Calculated properties

Calculations on CuAu3Mg2 (space group Cmmm) with PBEsol yield a volume per atom of 16.1 Å3/atom.
With rVV10, we obtain for Ge4Sb2Te5Se (space group Pm) a volume per atom of 30.9 Å3/atom.
Calculations on delta-YH2 (space group Fm-3m) with MACE-MPA-0 (machine-learned potential) yield a volume per atom of 11.9 Å3/atom. Experiment gives YH2 (Fm-3m) a volume of 12.02 Å³/atom (diffraction).
With PBEsol, we obtain for In2TeMoO8 (space group Cmmm) a volume per atom of 12.5 Å3/atom.
Calculations on AgSi2Bi3 (space group Cc) with PET-OMAD-S (machine-learned potential) yield a volume per atom of 31.2 Å3/atom.
Calculations on Zr2InAl (space group I4/mmm) with PET-OMat-S (machine-learned potential) yield a volume per atom of 20.8 Å3/atom.
With PBEsol, we obtain for TlF3 (thallic fluoride) (space group Pnma) a volume per atom of 12.6 Å3/atom. Measurements on it find a volume of 12.40 Å³/atom (diffraction).
Calculations on Co5Ni (space group P-62m) with r2SCAN+rVV10 yield a volume per atom of 10.5 Å3/atom.